Ge3S4Se2 (P-3m1, no. 164)
functional: PBE+D3(BJ)
volume: 20 Å³/atom

Mg3BiPAs2 (P-6m2), at 1 GPa
functional: PBEsol
change in volume: -2.160 %

ZnCdEu2 (P4/mmm, no. 123), 3 GPa
functional: r²SCAN
net magnetic moment: 3.5 μB/atom

Al12NbTaTi2 (Pmmm, no. 47)
functional: PBEsol
density of states within about 0.4 eV of the Fermi level: 0.307 states/eV per atom

Sn2GeN4 (P21/m)
functional: PBEsol
formation energy: 0.1 eV/atom

NbNO (I41md, no. 109), uniaxially strained by -1% along [110]
functional: PBE
volume: 13 Å³/atom
observed: unstrained NbNO (P21/c): volume 10.65 Å³/atom (diffraction)

Mn3Ti2Si3 (Ima2)
functional: PBE
volume: 13 Å³/atom

Mg3PAs (Pmm2), +1.5% biaxial strain in the (010) plane
functional: PBEsol
theoretical band gap: 1.2 eV

HgCd2Se3 (I-4m2, no. 119)
functional: revPBE
remark: without LO-TO splitting
highest zone-center phonon frequency: 167 cm-1

Ag2KCs3Sb2 (Pm, no. 6), -3% biaxial strain parallel to (001)
functional: PBE+D3
theoretical smallest direct gap: 1.114 eV

Ca2TiNbO6 (Pmm2)
functional: SevenNet-0 (machine-learned potential)
lowest optical phonon at the zone centre (negative if imaginary): 78.65 cm⁻¹

Hf2ZrSe6 (P-3m1), -0.8% biaxial strain in the (0001) plane
functional: PBE+D3(BJ)
strain normal to the (0001) plane: 0.303 %

SnSi3 (P-4m2, no. 115), under +1.8% shear between [100] and [001]
functional: GW (G0W0 from PBE)
theoretical smallest direct gap: 0.861 eV

CuAgCl2 (R-3m, no. 166)
functional: r2SCANh
remark: doubtful: the step to a band edge, which was taken from another method's bands, may not hold here
theoretical smallest direct gap: 1.547 eV

Sb2AlAs3 (I-4m2)
functional: LAK
density of states within about 0.2 eV of the Fermi level: 0.331 states/eV per atom

CuCoSi4 (R-3m, no. 166)
functional: PET-OMAD-S (machine-learned potential)
volume: 13 Å³/atom